First-principles data

* TaSi4C5 (space group #156): GFN1-xTB (tight binding) DOS within ~0.4 eV of EF 0.277 states/eV per atom
* Ni2Pd3PtSi3 (space group #38), (010) face, 5.3 Å film: PBE (remark: doubtful: it includes the strain energy of another functional's geometry) γ_surf 1.97 J/m²
* Sr2SeS (space group #123): r2SCAN mass density 4.055 g/cm3, average nearest-neighbor distance 3.083 Å, mean bond length at the Se site for 6-fold coordination 3.083 Å, mean bond length at the S site for 6-fold coordination 3.083 Å
* MoIrO5 (space group #38): PBE bulk elastic modulus 198 GPa
* layered hexagonal AlN, (10-10) face, 11.4 Å film: PBEsol electron affinity (EA) 2.84 eV [experiment: AlN (P63mc): electron affinity 1.9 eV]
* BaZrO3 (space group Imma): PBE E_form -3.32 eV atom⁻¹ [experiment: BaZrO3 (Pm-3m): formation enthalpy -1780 kJ/mol, or -3.689 eV/atom (298 K, Barin's thermochemical tables)]
* Ag2Sb2Te3Se (space group I4/mmm): SevenNet-l3i5 (machine-learned potential) E_form -0.05 eV atom⁻¹
* NiPtCo (space group #44), (010) face, 3.6 Å film: PBEsol computed band gap 0.00 eV
* Y2Sc4O9 (space group #146), neutral Sc vacancy (V_Sc) (5-fold site), 60-atom cell, from the pure elements: r2SCAN+D3(BJ) (remark: doubtful: it includes the strain energy of another functional's geometry) defect formation energy 12.32 eV
* RuPd2Bi3 (space group R-3c): PBEsol DOS within ~0.4 eV of EF 0.615 states/eV per atom
* MgGeN2 (space group R-3m), C substituting for N, 1 in 14: PBEsol total magnetization of the cell 1 μB, maximum local spin moment 0.266 μB
* PtTiSe4 (space group #164): rVV10 DOS within ~0.4 eV of EF 0.313 states/eV per atom
* Mo4Se5S3 (space group #8): r2SCAN+rVV10 computed maximum bandgap in the neighbourhood of the Fermi energy 0.947 eV, computed highest occupied to lowest unoccupied eigenvalue gap 0.947 eV
* GeSiO4 (space group #31), neutral Si-on-Ge antisite defect (Si_Ge), 48-atom cell: PBEsol mean radial displacement of the defect's first coordination shell (positive outward) -0.074 Å, maximum displacement of a host atom from its unrelaxed position 0.086 Å
* MnLi2O2 (space group #164), (0001) face, 20.9 Å film: PW91 electron affinity (EA) 0.62 eV
* Ni2GeSi (space group #11): LDA DOS within ~0.2 eV of EF 0.266 states/eV per atom
* antiferrodistortive TiSrO3, neutral Ti-on-Sr antisite defect (Ti_Sr), 40-atom cell, from the pure elements: PBEsol defect formation energy 3.93 eV
* Co2IrPtNi4Si8 (space group Pm): PBE mean bond length at the Pt site for 10-fold coordination 2.590 Å, mean bond length at the Ir site for 10-fold coordination 2.570 Å
* HfSTe (space group #156), 2D form, 5 layers: PBE+D3(BJ) cleavage energy 0.46 J/m²
* As, 2D form: LDA (remark: doubtful: the cell's symmetry or starting geometry may have kept it from a lower structure) ionization energy 4.29 eV
* NiPt2CoSi2 (space group #160): MACE-MPA-0 (machine-learned potential) (remark: without LO-TO splitting) highest optical phonon frequency at Γ 356 cm^-1
* PbZnSc2 (space group #123), (110) face, 4.9 Å film: LDA DOS within ~0.2 eV of EF 0.906 states/eV per atom
* YNaSeS (space group #8): r2SCAN (remark: doubtful) effective mass of electrons 0.54 m₀
* In2GaSb3 (space group P3m1), (11-20) surface, 4.5 Å film: PBEsol average nearest-neighbor distance 2.696 Å, distance between the top and bottom atomic planes of the slab 3.031 Å, shortest interatomic distance 2.607 Å